First-principles data

Calculations on a sheet of WMoS4 (+0.8% uniaxial strain along a shortest lattice vector) with GFN1-xTB (tight binding) (remark: without LO-TO splitting) yield a highest phonon wavenumber at q = 0 (without LO–TO splitting) of 431 cm-1. With SevenNet-l3i5 (machine-learned potential), we obtain for AgLiTaNbO6 (space group R3) (remark: without LO-TO splitting) a highest phonon wavenumber at q = 0 (without LO–TO splitting) of 868 cm-1. With optB88-vdW, we obtain for SnZnO2 (space group P4mm) (remark: without LO-TO splitting) a highest phonon wavenumber at q = 0 (without LO–TO splitting) of 526 cm-1. With PET-OMAD-S+D3(BJ) (machine-learned potential), we obtain for ordered HgSe0.4Te0.6 (space group I-4m2) (remark: without LO-TO splitting) a highest phonon wavenumber at q = 0 (without LO–TO splitting) of 162 cm-1. Calculations on FePtNi (space group P3m1) with EAM (force field) (remark: without LO-TO splitting) yield a highest phonon wavenumber at q = 0 (without LO–TO splitting) of 275 cm-1. Calculations on Ca3CTe (space group Pm-3m) (under uniaxial strain of -0.75% in the [001] direction) with PET-MAD-S 1.6 (machine-learned potential) (remark: without LO-TO splitting) yield a highest phonon wavenumber at q = 0 (without LO–TO splitting) of 381 cm-1. Calculations on B1 PbTe (biaxially strained by -1% in the (001) plane) with PBEsol (remark: without LO-TO splitting) yield a highest phonon wavenumber at q = 0 (without LO–TO splitting) of 56 cm-1. Experiment gives unstrained PbTe (rock salt, Fm-3m) a highest zone-centre phonon of 18 cm⁻¹ (5 K, optical spectroscopy). Calculations on ordered Hg0.5Zn0.5Te (space group P3m1) (under uniaxial strain of +0.5% in the [0001] direction) with Stillinger-Weber (force field) (remark: without LO-TO splitting) yield a highest phonon wavenumber at q = 0 (without LO–TO splitting) of 265 cm-1.